DFT results

Compound; Space group; System; Method; Atomic volume [Å³ per atom]; measured
Bi2Te3; R-3m; at 2 GPa; r2SCAN; 32.3; Bi2Te3 (R-3m) at ambient pressure: volume = 33.87 Å³/atom (diffraction)
SrSnS3; Pm-3m; -; HSE06; 24.7; -
C18H12Br4; P-1; at 4 GPa; r2SCAN+D3(BJ); 10.3; -
W4Se3Te5; Cm; -; r2SCAN+rVV10; 24.1; -
TiW2Mn; P4/nmm; +1.2% biaxial strain in the (001) plane; LAK; 15.2; -
tetragonal Nb4N3; -; -0.75% uniaxial strain along [110]; PET-OMat-S (machine-learned potential); 12.2; -
Ti3Ni4; R-3; -; PBEsol; 12.6; volume = 13.03 Å³/atom (293 K, diffraction)
Zr2CoNi3Ge3; Amm2; -; r2SCAN+SOC; 14.2; -
Ba2SrWO6; C2/m; +0.75% biaxial strain in the (010) plane; PET-OMAD-S (machine-learned potential); 15.7; -
Ba3SrO4; Cmmm; -; r2SCAN; 20.3; -
CoAu2CuSn4; P3m1; -; r2SCAN+rVV10; 19.7; -
Ni3Sn4; C2/m; -; PET-OMAD-S (machine-learned potential); 17.4; volume = 17.86 Å³/atom (diffraction)